## MoHfS2Te2 (space group P3m1)
HSE03 results
calculated energy band gap: 0.0 eV

## Ag4CaP2 (space group R-3m)
HSE06 results
calculated energy band gap: 0.0 eV

## AlGa2Sb2As (space group C2221)
HSE06@PBE results
calculated energy band gap: 1.0 eV

## MgZn4Se2Te3 (space group R3m), -1% uniaxial strain along [11-20]
SG4 results
calculated energy band gap: 0.6 eV

## C6H6N2O4S (space group Cc)
HSE06+D3 results
calculated energy band gap: 3.9 eV

## L21 AlCo2Mn
v2-sregTM results
calculated energy band gap: 0.0 eV

## Fe2Pd6Au (space group Fmmm), no spin
r2SCAN results
calculated energy band gap: 0.0 eV

## Ni5Co4Cu3 (space group Pmm2), pressurized to 10 GPa
r2SCAN results
calculated energy band gap: 0.0 eV

## Li2MgSnS4 (space group I-4), on the lattice of Li2MgGeS4
HSE12s results
calculated energy band gap: 3.8 eV

## Co2AgTi (space group P4/mmm)
AM05 results
calculated energy band gap: 0.0 eV

## ZnMg2Se2Te (space group I-4m2)
vdW-DF2 results
calculated energy band gap: 1.6 eV

## InRhRuHf (space group P-43m), biaxial ε_∥ = +3%, (111) plane
BLYP results
calculated energy band gap: 0.0 eV

## Pb3S4 (space group Pbam)
B3PW91 results
calculated energy band gap: 0.9 eV

## Ti4O5 (space group I4/m), +1% biaxial strain in the (001) plane
PBEsol results
calculated energy band gap: 0.0 eV

## Zn4CdMgTe6 (space group P3m1)
WC results
calculated energy band gap: 1.0 eV

## foordite tin niobate, biaxial ε_∥ = +4.5%, (001) plane
PBE0 results
calculated energy band gap: 3.4 eV
observed: unstrained SnNb2O6 (C2/c): optical gap = 2.33 eV (roughly, with about 2.45 eV in most powders from a flux, at an unstated temperature, by diffuse reflectance)

## Zn3Mg3S2Se4 (space group P3m1)
HSE06 results
calculated energy band gap: 2.8 eV

## Mo4MgCa3O16 (space group C2), +1.5% shear, axes [001] and [010]
TASK results
calculated energy band gap: 3.5 eV

## ZrCu2Cs2Te4 (space group C222), biaxial ε_∥ = -1.5%, (001) plane
HSE06 results
calculated energy band gap: 2.0 eV

## RuMoNb6 (space group Pmmm)
r2SCAN+rVV10 results
calculated energy band gap: 0.0 eV

## UFeSe3 (space group Cmcm)
HSE06 results
calculated energy band gap: 0.0 eV

## MgSc2O4 (space group Cmce)
HSE06 results
calculated energy band gap: 5.2 eV

## CoRhMnGe (space group F-43m), uniaxial [111] strain of -2%
PBEsol+SOC results
calculated energy band gap: 0.0 eV

## SnSrS2 (space group Amm2)
mBEEF results
calculated energy band gap: 0.5 eV

## ordered CdS0.2Se0.8 (space group I4/m)
mTASK results
calculated energy band gap: 0.6 eV

## AlIn2P3 (space group C2/m), biaxial ε_∥ = +0.75%, (001) plane
r2SCAN results
calculated energy band gap: 0.0 eV

## In3Pt2 (space group P-3m1)
HSE06 results
calculated energy band gap: 0.0 eV

## Ni2PdRhSi2 (space group P4mm)
BEEF-vdW results
calculated energy band gap: 0.0 eV

## Ge3Si4C3 (space group Cm), pressurized to 4 GPa
r2SCAN+rVV10 results
calculated energy band gap: 0.0 eV

## Ni2Np (space group R-3m), uniaxial [0001] strain of +0.5%
PBEsol results
calculated energy band gap: 0.0 eV

## Ti2Sn3S4Se6 (space group P3m1), on the lattice of Hf2Sn3S4Se6
SG4 results
remark: doubtful: the gap is so narrow that the bands may be crossed or inverted
calculated energy band gap: 0.0 eV

## CaLa3Pd2Si2 (space group P1)
HSE06 results
calculated energy band gap: 0.0 eV